PbHg2ZnS4 [R3m] was studied in HSE, where its calculated smallest direct gap equals 1.349 eV.

Sc₅Ge₃ [P6₃/mcm] (+3% biaxial strain in the (0001) plane, other dimensions held) was studied in r2SCAN+SOC, where its energy relative to the unstrained cell equals 27.56 meV/atom and its mean in-plane stress, positive in tension equals 6.773 GPa.

A sheet of Ge3TeSeS4 was studied in HSE06@PBE, where its calculated smallest direct gap equals 1.152 eV.

Within rVV10, ordered SnSe₁.₂₅S₀.₇₅ [Pm] is found to have a volume of 25.9 Å³ per atom.

Within r²SCAN, PtLi₇ [Fm3̄m] is found to have a volume of 15.5 Å³ per atom.

TiBi [P6₃/mmc] (started as NiAs type) was studied in OFR2, where its formation energy equals -0.20 eV per atom.

Within CHGNet 0.3.0 (machine-learned potential), Ta3Sn [Pm-3n] (-2% biaxial strain in the (110) plane) is found to have a volume of 18.7 Å³ per atom. When unstrained Ta3Sn (Pm-3n) is measured, the volume is 18.36 Å³/atom (diffraction).

Rb₂SBr₄ [I4/mmm] (+1.5% shear strain between [100] and [001]) was studied in GW (G₀W₀@r2SCAN), where its calculated band gap equals 4.36 eV.

Within MEAM (force field), cubic aluminum nitride [F4̄3m] (at 9 GPa) is found to have a volume of 10.0 Å³ per atom. When AlN (P63mc) at ambient pressure is measured, the volume is 10.43 Å³/atom (diffraction).

In₂Al₅P₅Sb₂ [R3m] was studied in MACE-MPA-0 (machine-learned potential), where its lowest optical phonon at the zone centre (negative if imaginary) equals 34.30 cm⁻¹.

Within optPBE-vdW, Sr₂HfPbSe₆ [P4mm] is found to have a density of states within about 0.2 eV of the Fermi level of 0.461 states/eV per atom.

UGe₃ [Pm3̄m] was studied in r²SCAN, where its elastic constant C44 equals 73.22 GPa, its Poisson's ratio (Hill average) equals 0.285, its longitudinal speed of sound in a polycrystal equals 4.340 km/s, its transverse speed of sound in a polycrystal equals 2.379 km/s and its elastic Debye temperature equals 300.1 K.

Cu2In3Sb2 [C2/m] was studied in r²SCAN, where its formation energy equals 0.08 eV per atom.

Within HSE, dicalcium aluminate [Ima2] (at 8 GPa) is found to have a longest distance from O to its first shell of neighbours of 1.864 Å and a change in volume of -4.582 %.

Within GGA-PBEsol, Ca2YTe3 [P-3m1] is found to have a bulk modulus of 49 GPa.

cubic lead hafnate was studied in HLE16, where its calculated band gap equals 3.57 eV. Measurements on PbHfO3 (perovskite, Pbam) find a band gap of 3.4 eV (optical measurement).

Within PET-OMat-S (machine-learned potential), HfVNi₄ [Pmmn] is found to have a volume of 12.9 Å³ per atom.

CClN [Imm2] was studied in HSE06+D3, where its calculated smallest direct gap equals 7.293 eV and its hole mass (harmonic mean over directions) equals 1.659 m_e.

Ta2TiMoSi4 [Pmm2] (+0.5% uniaxial strain along [010]) was studied in LDA, where its density of states within about 0.2 eV of the Fermi level equals 0.428 states/eV per atom, its energy relative to the unstrained cell equals 0.318 meV/atom and its uniaxial stress, positive in tension equals 1.119 GPa.

wurtz-kesterite copper zinc silicon sulfide (-1% uniaxial strain along [100]) was studied in PET-OMat-S (machine-learned potential), where its volume equals 18.3 Å³ per atom. Experiment gives unstrained Cu2ZnSiS4 (Pmn21) a volume of 18.26 Å³/atom (296 K, diffraction).

Within MACE-MPA-0 (machine-learned potential), ordered Zn₀.₂Cd₀.₂Hg₀.₆S₀.₄Te₀.₆ [Pm] (+1% biaxial strain in the (001) plane) is found to have an energy relative to the unstrained cell of 1.466 meV/atom and a mean in-plane stress, positive in tension of 0.742 GPa.

VTl₂F₄ [I4/mmm] (-3% biaxial strain in the (110) plane) was studied in BEEF-vdW, where its net magnetic moment equals 0.43 μB per atom.

Zn3SSe2 [P3m1] was studied in r²SCAN, where its formation energy equals -0.88 eV per atom.

CuAu₅ [C2/m] was studied in LDA, where its calculated band gap equals 0.00 eV.